Simulation summary

PBEsol predicts that the Ru-Rh-Co-Al compound Ru3RhCo2Al6 in Cm (-1.2% biaxial strain in the (001) plane) has a lattice constant a of 8.208 Å, a lattice constant b of 5.775 Å, a lattice constant c of 6.604 Å, a density of 7.668 g/cm³, a mean distance to the nearest neighbour of 2.489 Å and a shortest distance from Co to its first shell of neighbours of 2.492 Å.
PBEsol predicts that HfTiGe2Si2 in F222 has a lattice constant a of 4.983 Å, a lattice constant b of 8.514 Å, a lattice constant c of 8.829 Å, a density of 7.585 g/cm³, a mean distance to the nearest neighbour of 2.623 Å and a shortest distance from Ge to its first shell of neighbours of 2.613 Å.
r2SCAN gives marcasite-type NiAs2 a lattice constant a of 4.749 Å, a lattice constant b of 5.769 Å, a lattice constant c of 3.557 Å, a density of 7.106 g/cm³, a mean distance to the nearest neighbour of 2.347 Å and a shortest distance from As to its first shell of neighbours of 2.347 Å. Experimentally, it has a = 4.79 Å (oP6, on the paper's own axes) and a density of 7.1 g/cm³ (rammelsbergite, specific gravity).
LDA gives Ge3Si3N8 in Imm2 (+1.5% biaxial strain in the (001) plane) a lattice constant a of 5.678 Å, a lattice constant b of 5.703 Å, a lattice constant c of 7.842 Å, a density of 5.418 g/cm³, a mean distance to the nearest neighbour of 1.851 Å and a shortest distance from Ge to its first shell of neighbours of 1.851 Å.
PBE predicts that WMo4Re12Mn12 in I-43m has a lattice constant a of 9.191 Å.
PBEsol predicts that YBaCuRuO5 in P4mm has a lattice constant a of 3.901 Å, a lattice constant c of 7.452 Å, a density of 6.896 g/cm³, a mean distance to the nearest neighbour of 2.092 Å, a shortest distance from Y to its first shell of neighbours of 2.339 Å and a longest distance from Y to its first shell of neighbours of 2.473 Å.
PBEsol predicts that rock-salt TiC in Fm-3m has a lattice constant a of 4.298 Å, a density of 5.010 g/cm³, a mean distance to the nearest neighbour of 2.149 Å, a shortest distance from Ti to its first shell of neighbours of 2.149 Å and a longest distance from Ti to its first shell of neighbours of 2.149 Å. Experimentally, TiC (Fm-3m) has a = 4.32 Å and a density of 4.9 g/cm³ (fibre).
r2SCAN predicts that the cadmium zinc oxide CdZnO2 in P1 (Cm order with 58% unlike pairs) has a lattice constant a of 3.404 Å, a lattice constant b of 6.006 Å, a lattice constant c of 6.432 Å, a density of 6.222 g/cm³ and a mean distance to the nearest neighbour of 2.028 Å.
r2SCAN gives the cesium manganese iodide CsMnI3 in P63/mmc (+1% biaxial strain in the (0001) plane) a lattice constant a of 8.368 Å, a lattice constant c of 6.926 Å, a density of 4.495 g/cm³, a mean distance to the nearest neighbour of 3.167 Å, a shortest distance from Mn to its first shell of neighbours of 2.912 Å and a longest distance from Mn to its first shell of neighbours of 2.912 Å. Experimentally, unstrained CsMnI3 (P63/mmc) has a = 8.18, c = 6.95 Å (single crystal, X-ray diffraction).
PBEsol gives the strontium tin hafnium oxide SrSnHf2O6 in P4/mmm (at 2 GPa) a lattice constant a of 4.098 Å, a lattice constant c of 8.200 Å, a density of 7.952 g/cm³ and a mean distance to the nearest neighbour of 2.216 Å.
PBEsol gives the gallium aluminum nitride Ga3Al5N8 in Cm (-1% biaxial strain in the (001) plane) a lattice constant a of 20.78 Å, a lattice constant b of 3.107 Å, a lattice constant c of 5.460 Å, a density of 4.442 g/cm³, a mean distance to the nearest neighbour of 1.893 Å and a shortest distance from Al to its first shell of neighbours of 1.881 Å.
PBE gives the bismuth iron aluminum oxide BiFe2AlO6 in R3 (-3% biaxial strain in the (0001) plane) a lattice constant a of 5.097 Å, a lattice constant c of 14.64 Å, a density of 6.710 g/cm³, a mean distance to the nearest neighbour of 1.957 Å, a shortest distance from Al to its first shell of neighbours of 1.931 Å and a longest distance from Al to its first shell of neighbours of 1.932 Å.
r2SCAN gives Na2GeO3 in Cmc21 (+1.5% biaxial strain in the (001) plane) a lattice constant a of 11.02 Å, a lattice constant b of 6.301 Å, a lattice constant c of 4.831 Å, a density of 3.300 g/cm³, a mean distance to the nearest neighbour of 1.942 Å and a shortest distance from Ge to its first shell of neighbours of 1.730 Å. When Na2GeO3 (Cmc21) is measured, a = 10.845, b = 6.224, c = 4.918 Å (diffraction, on the paper's own axes). When unstrained Na2GeO3 (Cmc21) is measured, the density is 3.31 g/cm³ (295 K).
PBEsol gives the scandium nickel oxide ScNiO3 in P4mm (at 4.5 GPa) a lattice constant a of 3.553 Å, a lattice constant c of 3.994 Å, a density of 4.996 g/cm³, a mean distance to the nearest neighbour of 1.891 Å, a shortest distance from O to its first shell of neighbours of 1.805 Å and a longest distance from O to its first shell of neighbours of 1.895 Å.
PBEsol gives K3NaS2O8 in P-3m1 (at 7.5 GPa) a lattice constant a of 5.392 Å, a lattice constant c of 6.973 Å, a density of 3.143 g/cm³, a mean distance to the nearest neighbour of 1.758 Å, a shortest distance from K to its first shell of neighbours of 2.463 Å and a longest distance from K to its first shell of neighbours of 2.695 Å. Measurements on K3NaS2O8 (glaserite (aphthitalite), P-3m1) at ambient pressure find a density of 2.7 g/cm³. Measurements on K3NaS2O8 (glaserite, P-3m1) at ambient pressure find a = 5.68, c = 7.309 Å.
PBE gives the palladium nickel silicide PdNiSi2 in Pmn21 (-3% uniaxial strain along [010]) a lattice constant a of 3.473 Å, a lattice constant b of 5.272 Å, a lattice constant c of 5.926 Å, a density of 6.771 g/cm³, a mean distance to the nearest neighbour of 2.354 Å and a shortest distance from Ni to its first shell of neighbours of 2.365 Å.